Simulation summary

Crystal; Space group; Case; Functional; Remark; Result; measured
O6Pb2TiZr; P4mm; -; HSE; -; "calculated widest band gap in the vicinity of the Fermi level 3.756 eV; calculated E_LUMO − E_HOMO 3.756 eV"; -
BNbO4; I41/amd; neutral B vacancy, 36-atom cell; DFT-LDA; doubtful: the moment doesn't fit the electron count, so bands are partly filled on this k-mesh; "calculated widest band gap in the vicinity of the Fermi level 2.472 eV; calculated E_LUMO − E_HOMO 0.000 eV"; -
AlN; -; C on the N site (C_N), 6.25% C; HSE06@PBE; -; "calculated widest band gap in the vicinity of the Fermi level 3.629 eV; calculated E_LUMO − E_HOMO 1.409 eV; total spin moment per cell 1 μ_B; max. atomic spin moment ms 0.177 μ_B"; undoped AlN (P63mc): band gap = 5.9 eV
zinc-blende GaP; F-43m; Zn substituting for Ga, 1 in 16; PBE+D3(BJ); -; "calculated widest band gap in the vicinity of the Fermi level 1.602 eV; calculated E_LUMO − E_HOMO 0.000 eV"; undoped GaP (F-43m): band gap = 2.26 eV (300 K)
Pb3S2Se; P-3m1; neutral Se vacancy, 24-atom cell; GGA-PBEsol; doubtful: the k-points may have missed a band edge, or a crossing of bands; calculated widest band gap in the vicinity of the Fermi level 0.328 eV; -
ordered GeS0.5Se0.5; Pmn21; neutral Se on the S site (Se_S), under +2.4% of biaxial strain in the (010) plane (on the ordered crystal's own axes), 32-atom cell; DFT-LDA; -; "calculated widest band gap in the vicinity of the Fermi level 1.009 eV; calculated E_LUMO − E_HOMO 1.009 eV"; undoped GeS0.5Se0.5 (alloy, Pnma): band gap = 1.28 eV (optical absorption)
InRbS2; I4/mcm; -; HSE06@PBE; -; "calculated widest band gap in the vicinity of the Fermi level 3.163 eV; calculated E_LUMO − E_HOMO 3.163 eV"; -
w-BN; P63mc; -; PBE+D3(BJ)+U; -; "calculated widest band gap in the vicinity of the Fermi level 5.178 eV; calculated E_LUMO − E_HOMO 5.178 eV"; BN (hexagonal, P63/mmc): band gap = 6.4 eV (approximate)
MgZnO2; P3m1; neutral Mg interstitial, 32-atom cell; HSE06@PBE; -; "calculated widest band gap in the vicinity of the Fermi level 2.103 eV; calculated E_LUMO − E_HOMO 1.305 eV"; Mg0.5Zn0.5O (alloy): band gap = 4.5 eV (film, metastable solid solution)
ordered Ga0.5Al0.5N; P3m1; O on the N site (O_N) (next to 1 Al and 3 Ga), under +0.5% of biaxial strain in the (0001) plane, 5.56% O; optB88-vdW; -; "calculated widest band gap in the vicinity of the Fermi level 2.545 eV; calculated E_LUMO − E_HOMO 0.000 eV"; -
alpha-quartz GeO2; -; Bi on the Ge site (Bi_Ge), 16.7% Bi; HSE06@PBE; -; "calculated widest band gap in the vicinity of the Fermi level 2.582 eV; calculated E_LUMO − E_HOMO 1.294 eV; total spin moment per cell 1 μ_B; max. atomic spin moment ms 0.188 μ_B"; undoped GeO2 (hexagonal, quartz type, P3121): band gap = 6.6 eV
tetragonal Br5CsPb2; -; -; GGA-PBE; -; "calculated widest band gap in the vicinity of the Fermi level 3.056 eV; calculated E_LUMO − E_HOMO 3.056 eV"; optical gap = 3.8 eV (powder, diffuse reflectance onset)
HgZnSSe; P3m1; -; GGA-PBE; -; "calculated widest band gap in the vicinity of the Fermi level 0.352 eV; calculated E_LUMO − E_HOMO 0.000 eV"; -
MgTe3Zn2; P3m1; Ag on the Mg site (Ag_Mg), 1 in 4; r²SCAN; -; "calculated widest band gap in the vicinity of the Fermi level 1.661 eV; calculated E_LUMO − E_HOMO 0.000 eV"; -
ordered WSe1.25Te0.75; Pm; Ta on the W site (Ta_W) (site 2 of 4), 1 in 8; rVV10; -; "calculated widest band gap in the vicinity of the Fermi level 0.731 eV; calculated E_LUMO − E_HOMO 0.000 eV"; -
Sn3N4; P31c; neutral N vacancy (site 4 of 4), 28-atom cell; LAK; -; "calculated widest band gap in the vicinity of the Fermi level 1.201 eV; calculated E_LUMO − E_HOMO 0.000 eV"; undoped Sn3N4 (γ, spinel, Fd-3m): band gap = 1.55 eV
Cl4I2Li3Na3; P2/m; neutral vacancy on the Cl sublattice (V_Cl) (site 2 of 2), 24-atom cell; r²SCAN+rVV10; -; "calculated widest band gap in the vicinity of the Fermi level 1.718 eV; calculated E_LUMO − E_HOMO 0.357 eV"; -
AlAs; -; neutral Al on the As site (Al_As), 54-atom cell; PBE0; doubtful; "calculated widest band gap in the vicinity of the Fermi level 0.902 eV; total spin moment per cell 2 μ_B"; undoped AlAs (F-43m): band gap = 2.2 eV (298 K)
GeSi6; Cm; -; r²SCAN; -; "calculated widest band gap in the vicinity of the Fermi level 0.710 eV; calculated E_LUMO − E_HOMO 0.710 eV"; -
4H-SZn; -; neutral interstitial Zn (Zn_i), 32-atom cell; r²SCAN+D3(BJ)-ATM; -; "calculated widest band gap in the vicinity of the Fermi level 1.199 eV; calculated E_LUMO − E_HOMO 0.541 eV"; undoped SZn (4H, P63mc): band gap = 3.85 eV
CaO4S; F-43m; -; HSE; -; "calculated widest band gap in the vicinity of the Fermi level 6.581 eV; calculated E_LUMO − E_HOMO 6.581 eV"; -
2H-CSi; P63mc; -; TPSS; -; "calculated widest band gap in the vicinity of the Fermi level 2.369 eV; calculated E_LUMO − E_HOMO 2.369 eV"; band gap = 3.2 eV (2H)
InGaN2; P-4m2; Sn substituting for In, under -0.5% of biaxial strain in the (001) plane (on the ordered crystal's own axes), 1 in 8; r²SCAN+rVV10; -; "calculated widest band gap in the vicinity of the Fermi level 0.547 eV; calculated E_LUMO − E_HOMO 0.000 eV"; In0.5Ga0.5N (alloy, wurtzite, P63mc): band gap = 1.75 eV (film, 295 K, optical absorption)
CGe7Si8; P1; neutral Si on the Ge site (Si_Ge) (site 2 of 4), 32-atom cell; DFT-LDA; -; "calculated widest band gap in the vicinity of the Fermi level 0.267 eV; calculated E_LUMO − E_HOMO 0.267 eV"; -
NaCrSSe; R3m; neutral Na vacancy, 28-atom cell; GGA-PBEsol; -; "calculated widest band gap in the vicinity of the Fermi level 0.834 eV; calculated E_LUMO − E_HOMO 0.000 eV"; -
LaOBiTe2; Cmme; As substituting for Te (5-fold site), 1 in 12; GGA-PBEsol; -; "calculated widest band gap in the vicinity of the Fermi level 0.348 eV; calculated E_LUMO − E_HOMO 0.000 eV"; -
CdZn2Se3; P63mc; -; vdW-DF-cx; -; "calculated widest band gap in the vicinity of the Fermi level 1.014 eV; calculated E_LUMO − E_HOMO 1.014 eV"; -
wurtzite GaN; P63mc; neutral N vacancy, 36-atom cell; GGA-PBEsol; -; "calculated widest band gap in the vicinity of the Fermi level 2.152 eV; calculated E_LUMO − E_HOMO 0.000 eV"; undoped GaN (P63mc): band gap = 3.39 eV (bulk)
AlInN4Sc2; I-4m2; Cd on the Sc site (Cd_Sc) (site 1 of 2), 1 in 8; HSE; doubtful; "calculated widest band gap in the vicinity of the Fermi level 2.443 eV; total spin moment per cell 1 μ_B"; -
ordered Hf0.5Ti0.5O2; Pmn21; -; PBE0; -; "calculated widest band gap in the vicinity of the Fermi level 5.819 eV; calculated E_LUMO − E_HOMO 5.819 eV"; Hf0.5Ti0.5O2 (orthorhombic, Pbcn): optical gap = 3.42 eV (nanostructure, nanocrystalline sputtered film, allowed indirect transition, optical transmission)
InGa3Te2Se2; P3m1; -; DFT-LDA; -; "calculated widest band gap in the vicinity of the Fermi level 0.421 eV; calculated E_LUMO − E_HOMO 0.421 eV"; -
ordered Mg0.375Zn0.625O; Amm2; neutral vacancy on the O sublattice (V_O) (site 5 of 5), 32-atom cell; HSE06@PBE; -; "calculated widest band gap in the vicinity of the Fermi level 2.995 eV; calculated E_LUMO − E_HOMO 2.995 eV"; -